r2SCAN run on HfSnTe4 (space group I-4, tetragonal) finished: wavenumber of the lowest-lying optical phonon at the Brillouin zone centre (negative if imaginary) = 33.86 cm^-1
PBEsol run on Ba6CaSr2Zn3 (space group Cmm2, orthorhombic) (remark: doubtful: it relaxed to a cell whose proportions differ from the given one's by over 8%) finished: longitudinal acoustic velocity (polycrystalline average) = 2.624 km/s, polycrystalline transverse sound velocity = 1.595 km/s, Debye temperature Θ_D from the average sound velocity = 151.7 K
PBEsol run on Al4P4SZn (space group R3m, rhombohedral) finished: hole eff. mass (directional harmonic avg.) = 0.435 mₑ, polycrystalline shear modulus in the Voigt-Reuss-Hill approximation = 43.38 GPa, isotropic Young's modulus in the Voigt–Reuss–Hill (VRH) scheme = 111.1 GPa, elastic modulus C11 = 150.8 GPa, elastic modulus C12 = 55.38 GPa
HLE16 run on ordered In0.125Ga0.625Al0.25P (space group R3m, rhombohedral) finished: calculated minimum direct band gap = 1.746 eV
MS0 run on Rh3Al (space group Pm-3m) finished: density of electronic states g(E) within roughly 0.2 eV on either side of the Fermi level = 0.831 states/eV per atom, mean magnitude of the group velocity on the Fermi surface = 3.632 10⁵ m/s
optB88-vdW run on ordered InP0.5As0.25Sb0.25 (space group P3m1, trigonal) finished: volume = 29.5 Å3/atom
EAM (force field) run on Ag5Ni (space group Cmmm, orthorhombic), +1.5% (001) biaxial strain finished: strain energy E_s = 1.963 meV per atom, average in-plane normal stress (+ tensile, − compressive) = 1.230 GPa
MS-B86bl run on Pt3S4SeTe (space group Cm, monoclinic) (remark: doubtful) finished: hole eff. mass (directional harmonic avg.) = 0.332 mₑ
LDA run on ordered Zr2PSe1.5S0.5 (space group Pm, monoclinic), uniaxially strained by -0.75% along [100] (remark: doubtful) finished: density of electronic states g(E) within roughly 0.2 eV on either side of the Fermi level = 0.371 states/eV per atom
PET-OMAD-S (machine-learned potential) run on PbTaTi2 (space group P4/mmm, tetragonal) finished: polycrystalline shear modulus in the Voigt-Reuss-Hill approximation = 39.30 GPa, isotropic Young's modulus in the Voigt–Reuss–Hill (VRH) scheme = 105.5 GPa, elastic modulus C11 = 147.1 GPa, elastic modulus C12 = 122.0 GPa, elastic modulus C13 = 74.22 GPa, elastic modulus C33 = 169.0 GPa
PBEsol run on δ′-NbN (space group P63/mmc), -1.6% uniaxial strain along [0001] finished: density of electronic states g(E) within roughly 0.2 eV on either side of the Fermi level = 0.212 states/eV per atom, mean magnitude of the group velocity on the Fermi surface = 5.013 10⁵ m/s, intraband plasma frequency ω_p (isotropic average) = 3.742 eV, ab-plane unscreened plasma frequency = 3.473 eV, ω_p ∥ c = 4.229 eV, orientation-averaged ρλ product = 18.80 10⁻¹⁶ Ω m²; vs measured: NbN (Fm-3m): plasma energy 8.89 eV (film, Drude-Lorentz fit to a published dielectric function), plasma energy 10.6 eV (film, ellipsometry)
PET-MAD-S 1.6 (machine-learned potential) run on ordered BaAs1.25P1.75 (space group P1, triclinic) finished: bulk modulus K = 36 GPa